{"compound": "Pt3La7", "space_group": "P63mc", "method": "r2SCAN", "E_form [eV per atom]": -0.84}
{"compound": "OsBaGe3", "space_group": "I4mm", "method": "r2SCAN", "E_form [eV per atom]": -0.29}
{"compound": "scandium niobate", "space_group": "Pnc2", "method": "r2SCAN", "E_form [eV per atom]": -3.35}
{"compound": "Cs2NaAsI6", "space_group": "Fm-3m", "method": "r2SCAN+rVV10", "E_form [eV per atom]": -1.09}
{"compound": "Ti12Hg7Sr5O36", "space_group": "Immm", "method": "r2SCAN", "E_form [eV per atom]": -2.66}
{"compound": "SnCsSb", "space_group": "P212121", "method": "r2SCAN+rVV10", "E_form [eV per atom]": -0.40}
{"compound": "ZnYSb", "space_group": "P63/mmc", "method": "r2SCAN", "E_form [eV per atom]": -0.60}
{"compound": "ordered CuTe0.5Se0.5", "space_group": "P4mm", "method": "PBEsol", "E_form [eV per atom]": -0.08}
{"compound": "CaLiCl3", "space_group": "C2/m", "method": "r2SCAN", "E_form [eV per atom]": -2.45}
{"compound": "BeCs4As2", "space_group": "R-3m", "method": "r2SCAN", "E_form [eV per atom]": -0.56}
{"compound": "Mo2InLaO8", "space_group": "P4/nnc", "method": "r2SCAN", "E_form [eV per atom]": -2.40}
{"compound": "CaGeP2S6", "space_group": "P21", "method": "r2SCAN+rVV10", "E_form [eV per atom]": -0.76}
{"compound": "Mn2BaGe2O7", "space_group": "Cmcm", "method": "r2SCAN", "E_form [eV per atom]": -2.15}
{"compound": "Ti2B2N", "space_group": "R-3m", "method": "r2SCAN+rVV10", "E_form [eV per atom]": -1.42}
{"compound": "IBr3Cl2", "space_group": "C2/c", "method": "rev-vdW-DF2", "E_form [eV per atom]": -0.06}
{"compound": "calcium titanate", "space_group": "R-3", "system": "NSP calculation", "measured": "CaTiO3 (Pnma): formation enthalpy -397.4 kcal/mol, or -3.447 eV/atom", "method": "r2SCAN", "E_form [eV per atom]": -3.40}
{"compound": "CsGeF3", "space_group": "R3m", "method": "r2SCAN+rVV10", "E_form [eV per atom]": -2.65}
{"compound": "AuNbTi", "space_group": "P4/nmm", "method": "r2SCAN", "E_form [eV per atom]": -0.32}
{"compound": "Cu2SrGeSe4", "space_group": "Ama2", "method": "r2SCAN", "E_form [eV per atom]": -0.81}
{"compound": "PtCaH6", "space_group": "F-43m", "method": "r2SCAN+rVV10", "E_form [eV per atom]": -0.47}
{"compound": "K2CaGe2Te2O12", "space_group": "R-3", "method": "HSE06+D3", "E_form [eV per atom]": -1.77}
{"compound": "ordered Zr0.5Ti0.5Nb4", "space_group": "P4/mmm", "method": "r2SCAN", "E_form [eV per atom]": 0.05}
{"compound": "NaGaO2", "space_group": "Pna21", "method": "r2SCAN+rVV10", "E_form [eV per atom]": -2.09}
{"compound": "BaZnOS", "space_group": "Cmcm", "method": "r2SCAN+rVV10", "E_form [eV per atom]": -2.10}
{"compound": "BeNaH3", "space_group": "Cmcm", "method": "r2SCAN", "E_form [eV per atom]": -0.18}
{"compound": "mercurous sulfate", "space_group": "P2/c", "measured": "formation enthalpy -740 kJ/mol (298.15 K, CODATA evaluation of measurements)", "method": "r2SCAN+D4", "E_form [eV per atom]": -1.08}
{"compound": "Hf2ClF7", "space_group": "Pm", "method": "rev-vdW-DF2", "E_form [eV per atom]": -3.56}
{"compound": "Ge3Br2Cl4", "space_group": "P-1", "method": "r2SCAN+rVV10", "E_form [eV per atom]": -0.79}
{"compound": "ZrP3", "space_group": "Pnma", "method": "r2SCAN", "E_form [eV per atom]": -0.62}
{"compound": "V2O11S2", "space_group": "P21/c", "method": "r2SCAN", "E_form [eV per atom]": -1.86}
{"compound": "BHS2", "space_group": "Cc", "method": "r2SCAN", "E_form [eV per atom]": -0.33}
{"compound": "Nb2HgO6", "space_group": "C2/m", "method": "r2SCAN+D4", "E_form [eV per atom]": -2.38}